Experimentally, Ag3PS4 (Pmn21) has a = 7.647, b = 6.858, c = 6.506 Å (diffraction, on the paper's own axes). According to DFT (r2SCAN), orthorhombic Ag3PS4 (Pmn21) has a lattice parameter a of 7.617 Å, a b of 6.933 Å, a unit-cell parameter c of 6.455 Å, a D_calc of 4.704 g/cm3, a ⟨dNN⟩ of 2.229 Å and an average distance from S to the nearest atom of 2.057 Å.
According to DFT (r2SCAN), the Ca_Cu defect (site 1 of 2) in kesterite Cu2ZnSnSe4 (I-4) (sublattice concentration 1/10) has a lattice parameter a of 5.769 Å, a unit-cell parameter c of 11.49 Å, an average nearest-neighbor distance at the 4-coordinate dopant site of 2.790 Å and a relative change in mean atomic volume of 3.424 %.
At the r²SCAN+D3(BJ) level, I substituting for Se in 2H-NbSe2 (P63/mmc) (1 in 16) shows a lattice parameter a of 3.474 Å, a unit-cell parameter c of 13.05 Å, an average nearest-neighbor distance at the 3-coordinate dopant site of 2.856 Å and a relative change in mean atomic volume of 2.147 %.
According to rVV10, the Ga_Ge defect (site 2 of 2) in monoclinic GeNO2 (Pm) (sublattice concentration 1/8) has a lattice parameter a of 4.976 Å, a b of 3.021 Å, a unit-cell parameter c of 8.093 Å, an average nearest-neighbor distance at the 4-coordinate dopant site of 1.881 Å and a relative change in mean atomic volume of 0.571 %.
At the DFT (r2SCAN) level, the Al_Sn defect in cubic Li-Nb-Os-Sn compound LiNbOsSn (F-43m) (12.5% Al-doped) shows a lattice parameter a of 6.309 Å, an average nearest-neighbor distance at the 8-coordinate dopant site of 2.681 Å and a relative change in mean atomic volume of -0.991 %.
At the hybrid DFT (HSE06) level, a vanadium atom occupying a Ca lattice site in titanite-type CaGe2O5 (C2/c) (sublattice concentration 1/4) shows a lattice parameter a of 6.472 Å, a b of 8.777 Å, a unit-cell parameter c of 6.900 Å, an average nearest-neighbor distance at the 7-coordinate dopant site of 2.378 Å and a relative change in mean atomic volume of -1.977 %.
According to DFT (r2SCAN), cubic Mg-Ni-Ag compound Mg2NiAg (Fm-3m) has a lattice parameter a of 6.330 Å.
At the DFT (r2SCAN) level, the In_Ga defect in monoclinic BaMnGa2Ge (barium manganese gallium germanide) (P2/m) (sublattice concentration 1/12) shows a lattice parameter a of 4.642 Å, a b of 4.746 Å, a unit-cell parameter c of 4.788 Å, an average nearest-neighbor distance at the 2-coordinate dopant site of 2.513 Å and a relative change in mean atomic volume of 1.349 %.
According to DFT (r2SCAN), the Cd_Au defect in monoclinic Sr-Pt-Au compound Sr3Pt7Au2 (C2/m) (sublattice concentration 1/6) has a lattice parameter a of 9.572 Å, a b of 5.526 Å, a unit-cell parameter c of 9.549 Å, an average nearest-neighbor distance at the 6-coordinate dopant site of 2.801 Å and a relative change in mean atomic volume of 0.417 %.
According to DFT (r2SCAN), the Ga_Al defect (5-fold site) in orthorhombic La-Pd-Ag-Al compound LaPdAgAl2 (Cmme) (sublattice concentration 1/12) has a lattice parameter a of 6.250 Å, a b of 6.255 Å, a unit-cell parameter c of 10.53 Å, an average nearest-neighbor distance at the 5-coordinate dopant site of 2.555 Å and a relative change in mean atomic volume of -0.120 %.
According to DFT (r2SCAN), the Co_Pt defect in Cr3Si-type Ti3Pt (sublattice concentration 1/8) has a lattice parameter a of 5.008 Å, an average nearest-neighbor distance at the 12-coordinate dopant site of 2.760 Å and a relative change in mean atomic volume of -0.846 %.
At the DFT (r2SCAN) level, trigonal TaMoSi2C4 (P3m1) shows a lattice parameter a of 3.148 Å and a unit-cell parameter c of 11.03 Å.
According to DFT (r2SCAN), rhombohedral La-Ru-Ni-Ga compound LaRu2NiGa4 (R-3m) has a lattice parameter a of 4.197 Å, a unit-cell parameter c of 26.62 Å, a D_calc of 8.327 g/cm3, a ⟨dNN⟩ of 2.577 Å and a closest atom–atom distance of 2.465 Å.
At the DFT (r2SCAN) level, the Y_Ta defect in rhombohedral Ba2BiTaO6 (sublattice concentration 1/4) shows a lattice parameter a of 6.101 Å, a unit-cell parameter c of 14.79 Å, an average nearest-neighbor distance at the 6-coordinate dopant site of 2.203 Å and a relative change in mean atomic volume of 0.748 %.
According to DFT (r2SCAN), the As_P defect (site 2 of 3) in tetragonal Y2RuNi3P4 (yttrium ruthenium nickel phosphide) (P-4m2) (sublattice concentration 1/16) has a lattice parameter a of 3.979 Å, a unit-cell parameter c of 9.233 Å, an average nearest-neighbor distance at the 4-coordinate dopant site of 2.329 Å and a relative change in mean atomic volume of 0.692 %.
According to DFT (r2SCAN), As substituting for Te (next to 1 Ti and 2 Zr) in a sheet of Zr3TiTe8 (1 in 24) has a lattice parameter a of 7.919 Å, a thickness t measured between outermost atomic centres of 3.610 Å, an average nearest-neighbor distance at the 3-coordinate dopant site of 2.582 Å and a relative change in area per atom of -0.628 %.
At the DFT (r2SCAN) level, the Al_Ge defect in tetragonal Ti2Ge (titanium germanide) (I4/mcm) (sublattice concentration 1/8) shows a lattice parameter a of 6.206 Å, a unit-cell parameter c of 5.057 Å, an average nearest-neighbor distance at the 10-coordinate dopant site of 2.656 Å and a relative change in mean atomic volume of 0.568 %.
According to DFT (r2SCAN), the Rh_Ir defect in monoclinic LaIrO4 (lanthanum iridium oxide) (P21/c) (sublattice concentration 1/4) has a lattice parameter a of 7.591 Å, a b of 5.594 Å, a unit-cell parameter c of 7.645 Å, an average nearest-neighbor distance at the 6-coordinate dopant site of 2.004 Å and a relative change in mean atomic volume of 0.241 %.
According to r²SCAN+rVV10, trigonal ZrSnPt2S8 (zirconium tin platinum sulfide) (P3m1) has a lattice parameter a of 3.606 Å and a unit-cell parameter c of 22.02 Å.
According to DFT (r2SCAN), the Zr_Ta defect (next to 5 Al, 7 Cu, 3 Ta and 1 W) in monoclinic Ta-W-Cu-Al compound Ta3WCu4Al4 (Cm) (16.7% Zr-doped) has a lattice parameter a of 8.505 Å, a b of 5.022 Å, a unit-cell parameter c of 8.037 Å, an average nearest-neighbor distance at the 16-coordinate dopant site of 2.959 Å and a relative change in mean atomic volume of 1.536 %.
At the DFT (r2SCAN) level, the Ag_Al defect in tetragonal MgAl2O4 (magnesium aluminum oxide) (I41/amd) (sublattice concentration 1/8) shows a lattice parameter a of 5.787 Å, a unit-cell parameter c of 8.171 Å, an average nearest-neighbor distance at the 6-coordinate dopant site of 2.137 Å and a relative change in mean atomic volume of 3.791 %.
According to DFT (r2SCAN), the As_Si defect (next to 2 Nb, 4 Pd and 3 Ti) in orthorhombic TiNbPd2Si2 (titanium niobium palladium silicide) (Pmn21) (12.5% As-doped) has a lattice parameter a of 3.781 Å, a b of 6.412 Å, a unit-cell parameter c of 7.427 Å, an average nearest-neighbor distance at the 9-coordinate dopant site of 2.621 Å and a relative change in mean atomic volume of 0.774 %.
According to r²SCAN+rVV10, hexagonal ZnPbTi4N2 (zinc lead titanium nitride) (P-6m2) has a lattice parameter a of 3.088 Å and a unit-cell parameter c of 13.46 Å.
According to DFT (r2SCAN), Se substituting for Mg (3-fold site) in Mg3BN3 (P63/mmc) (1 in 24) has a lattice parameter a of 3.533 Å, a unit-cell parameter c of 16.18 Å, an average nearest-neighbor distance at the 3-coordinate dopant site of 2.134 Å and a relative change in mean atomic volume of 0.975 %.
According to DFT (r2SCAN), the Bi_Sr defect in tetragonal Sr2SnO4 (strontium tin oxide) (P42/ncm) (sublattice concentration 1/8) has a lattice parameter a of 5.837 Å, a unit-cell parameter c of 12.54 Å, an average nearest-neighbor distance at the 7-coordinate dopant site of 2.610 Å and a relative change in mean atomic volume of 2.540 %.
According to DFT (r2SCAN), Ru substituting for Co (next to 8 Co and 4 Fe) in FeCo2Ni2 (I4mm) (1 in 18) has a lattice parameter a of 2.482 Å, a unit-cell parameter c of 17.80 Å, an average nearest-neighbor distance at the 12-coordinate dopant site of 2.545 Å and a relative change in mean atomic volume of 1.039 %.
At the DFT (r2SCAN) level, Nb substituting for Re in Li2ReO3 (R-3c) (1 in 8) shows a lattice parameter a of 4.988 Å, a unit-cell parameter c of 14.87 Å, an average nearest-neighbor distance at the 6-coordinate dopant site of 2.016 Å and a relative change in mean atomic volume of 0.357 %.
According to DFT (r2SCAN), orthorhombic Mo-Ir-Co compound MoIr2Co (Ama2) has a lattice parameter a of 4.300 Å, a b of 9.349 Å, a unit-cell parameter c of 5.363 Å, a D_calc of 16.61 g/cm3, a ⟨dNN⟩ of 2.608 Å and a mean bond length at the Mo site for 12-fold coordination of 2.676 Å.
At the DFT (r2SCAN) level, Br substituting for O in alpha-AgGaO2 (R-3m) (12.5% Br) shows a lattice parameter a of 3.027 Å, a unit-cell parameter c of 20.73 Å, an average nearest-neighbor distance at the 4-coordinate dopant site of 2.458 Å and a relative change in mean atomic volume of 13.88 %.
According to r²SCAN+rVV10, the Se_Cl defect (site 2 of 4) in monoclinic ordered Ga0.5Al0.5Cl2 (P21/c) (sublattice concentration 1/16) has a lattice parameter a of 7.092 Å, a b of 9.439 Å, a unit-cell parameter c of 11.67 Å, a mean nearest-neighbor distance dNN of the dopant site of 2.355 Å and a relative change in mean atomic volume of 0.549 %.
According to hybrid DFT (HSE06), the Mn_Ca defect in orthorhombic Ca2Ga2O5 (calcium gallium oxide) (Ima2) (sublattice concentration 1/8) has a lattice parameter a of 14.51 Å, a b of 5.559 Å, a unit-cell parameter c of 5.362 Å, an average nearest-neighbor distance at the 7-coordinate dopant site of 2.396 Å and a relative change in mean atomic volume of -0.776 %.
At the DFT (r2SCAN) level, hexagonal Ru-Pt compound RuPt (P-6m2) shows a lattice parameter a of 2.754 Å, a unit-cell parameter c of 4.406 Å, a D_calc of 16.99 g/cm3, a ⟨dNN⟩ of 2.717 Å and a closest atom–atom distance of 2.717 Å.